Calculations on Cu4NiGe2S7 (No. 5) with r²SCAN yield a volume of 18.0 Å³ per atom.
With PBE, we obtain for EuV2As2 (I4/mmm) a volume of 18.9 Å³ per atom.
With r2SCANh, we obtain for KLaF4 (potassium lanthanum fluoride) (No. 141) a volume of 16.9 Å³ per atom.
Calculations on Mn6Ir2Au2Al (No. 139) with r²SCAN yield a volume of 14.6 Å³ per atom.
With r²SCAN, we obtain for KPd2Ge2 (No. 139) a volume of 20.6 Å³ per atom.
Calculations on Sr3Lu9O15N (Pm) with HSE06 yield a volume of 13.7 Å³ per atom.
Calculations on Sm2SCl4 (No. 15) with PBE yield a volume of 24.9 Å³ per atom. Experimentally, it has a volume of 24.13 Å³/atom (diffraction).
Calculations on FeZrF6 (No. 2) with r2SCAN+U yield a volume of 15.5 Å³ per atom.
Calculations on NaScP2Se6 (No. 146) with r²SCAN yield a volume of 26.8 Å³ per atom.
Calculations on Zr2TeSe (No. 160) with r²SCAN yield a volume of 22.3 Å³ per atom.
Calculations on TlCaI3 (No. 161) with PBE yield a volume of 45.0 Å³ per atom.
With HSE06, we obtain for TlAgF2 (No. 225) a volume of 16.5 Å³ per atom.